DFT results

Compound; Space group; Case; measured; Theory; Result
LaCeH6; #166; under biaxial strain of +3% in the (11-20) plane, other dimensions fixed; -; PBE; calculated band-gap energy 0.0 eV
Y2Se2Te; #119; -; -; mBJ; harmonic mean of the directional hole effective masses 1.154 m_0
Ca2NiWO6; #87; fixed Sr2NiWO6 cell; Ca2NiWO6 (P21/c): ordered moment 1.94 μB (for Ni, at 10 K, by neutron diffraction, on a powder); PBE; highest spin moment of any atom 1.589 μ_B
NiPS4; #12; -; -; LDA; "electronic density of states near the Fermi level (within about 0.4 eV) 0.501 states/eV per atom; highest spin moment of any atom 0.000 μ_B"